Computed values

At the r²SCAN level, the (013) surface of ZrPdSb [Pnma] shows a specific surface energy of 1.23 J/m².
At the r2SCAN+rVV10 level, tetragonal AgYTe2 [P-42_1m, no. 113] shows a piezoelectric d coefficient for hydrostatic loading of 0.0 pC/N, a largest shear piezoelectric strain constant of 14.3 pC/N and a maximum thickness-shear electromechanical coupling coefficient k² of 2.1 %.
According to r²SCAN, cubic Ta3AlN4 [Pm-3m, no. 221] has a ratio of the second-largest to the largest principal plasma energy of 1, a solar absorptance of a flat surface of 10 %, a visible light transmittance of a film 10 nm thick of 37 %, a −ε1/ε2 at 633 nm of 5.06, a R at 633 nm of 93 % and a polarization-dependent reflectance difference (633 nm) of 0 points.
According to r²SCAN, tetragonal ThY4As5 [I4/m, no. 87] has an E_form of -1.79 eV/atom.
At the r²SCAN level, tetragonal AlCo2 [P4/mmm, no. 123] shows a rigidity modulus of 111 GPa and a modulus of elasticity of 277 GPa.
According to r²SCAN, orthorhombic Ga4CuCa(110) surface [Cmcm, no. 63] has a specific surface energy of 0.90 J/m².
At the PBEsol level, orthorhombic Ru2Ge3 [Pbcn, no. 60] (temperature: 300) shows a lattice thermal conductivity along the most conductive direction at 300 K from the Boltzmann transport equation with PBEsol of 2.81 W/m-K, a κl,avg (300 K, isotopically pure, BTE, PBEsol) of 2.71 W/m-K, a τ_4ph⁻¹/τ_tot⁻¹ of heat-carrying modes (300 K, BTE, PBEsol) of 6.9 %, a PBEsol BTE phonon MFP at 50% thermal conductivity accumulation at 300 K of 26.1 nm, a κ_lat (a axis, 300 K, PBEsol BTE) of 2.36 W/m-K and a b-axis lattice thermal conductivity κ_lat at 300 K (PBEsol, phonon BTE) of 2.75 W/m-K.
According to r2SCAN+rVV10, hexagonal BaBi2O7B2 [P6_3/m, no. 176] has a calculated density of 6.87 g/cm³, an E_hull (compound itself excluded from the hull) of 20 meV atom⁻¹ and a cohesive energy per atom of 5.60 eV/atom.
At the r2SCAN+rVV10 level, tetragonal Be4CdTe5 [I-4, no. 82] (temperature: 300) shows a phonon thermal conductivity κph in the direction where it is highest, from the Boltzmann equation with r2SCAN at 300 K of 11.78 W/m-K, an isotopically pure average lattice thermal conductivity at 300 K (r2SCAN, BTE) of 12.46 W/m-K, a four-phonon (4ph) share of scattering among the phonons responsible for heat transport at 300 K from the Peierls–Boltzmann equation in r2SCAN of 6.6 %, a phonon mean-free-path at a normalised accumulated thermal conductivity of 0.5 at 300 K (Peierls–Boltzmann equation, r²SCAN) of 173.6 nm, an aa component of the lattice thermal conductivity tensor at 300 K (BTE with r2SCAN force constants) of 11.78 W/m-K and a lattice thermal conductivity along the b axis at 300 K (BTE, r2SCAN) of 11.78 W/m-K.
Experiment gives GaAs (F-43m) a density of 5.32 g/cm³ (semi-insulating). Experiment gives GaAs (zincblende, F-43m) a cohesive energy of 3.25 eV per atom. At the r2SCAN+rVV10 level, wurtzite GaAs [P63mc] shows a calculated density of 5.34 g/cm³, an E_hull (compound itself excluded from the hull) of 12 meV atom⁻¹ and a cohesive energy per atom of 3.48 eV/atom.
According to GW (G₀W₀@r2SCAN), rhombohedral InScSe2 [R-3m, no. 166] (start: r²SCAN) has a calculated band-gap energy of 0.90 eV.
At the r²SCAN level, trigonal In3Co2La9 [P-3m1, no. 164] shows a net magnetization of 0.00 Bohr magnetons per atom.
According to r²SCAN, TaGeSi [P3212] has a ratio of the second-largest to the largest principal plasma energy of 0.86, a solar absorptance of a flat surface of 48 %, a visible light transmittance of a film 10 nm thick of 14 %, a −ε1/ε2 at 633 nm of 0.00, a R at 633 nm of 50 % and a polarization-dependent reflectance difference (633 nm) of 6 points.
According to r²SCAN, monoclinic La2BC(20-1) surface [C2/m, no. 12] has a specific surface energy of 0.45 J/m².
According to r2SCAN+rVV10, tetragonal Bi3HgLi4(111) surface [P4/mmm, no. 123] has a specific surface energy of 0.53 J/m².
According to HSE06, hexagonal ZnNa6O4 [P6_3mc, no. 186] has a volume per atom of 13.1 Å³ per atom.
In experiments on TiGe2 (Fddd), the volume is 15.97 Å³/atom (diffraction). At the r²SCAN level, orthorhombic titanium digermanide [Cmcm, no. 63] (non-spin-polarized) shows a volume per atom of 16.1 Å³ per atom.
At the r²SCAN level, monoclinic Zr4ScN4 [C2/m, no. 12] shows an E_form of -1.81 eV/atom.
According to a fit to the RPA's screening (on r2SCAN's bands), rock-salt LiBr [Fm-3m] has a range-separation parameter of the model dielectric function of 1.21 Å⁻¹.
At the Boltzmann equation in r2SCAN+rVV10 level, monoclinic CuY5Te4 [C2/m, no. 12] (temperature: 300) shows a r2SCAN+vdW average phonon linewidth-to-frequency ratio at 300 K of 0.8 % and a proportion of κL due to wave-like phonon tunnelling at 300 K (Boltzmann equation, r2SCAN) of 4.20 %.
According to r²SCAN, monoclinic CdCu2GeTe3S(001) surface [Cm, no. 8] (remark: may be polar) has a specific surface energy of 0.70 J/m².
According to r²SCAN, cubic SnCr4S8 [F-43m, no. 216] has a phonon mean-free-path at a normalised accumulated thermal conductivity of 0.5 at 300 K (Peierls–Boltzmann equation, r²SCAN) of 135.5 nm and a four-phonon (4ph) share of scattering among the phonons responsible for heat transport at 300 K from the Peierls–Boltzmann equation in r2SCAN of 4.4 %.
At the r²SCAN level, orthorhombic Pt2ScSi(130) surface [Cmcm, no. 63] shows a work function of 4.38 eV.
At the r2SCAN, from the Fermi surface level, rocksalt yttrium monosulfide shows an average Drude plasma frequency of 6.93 eV.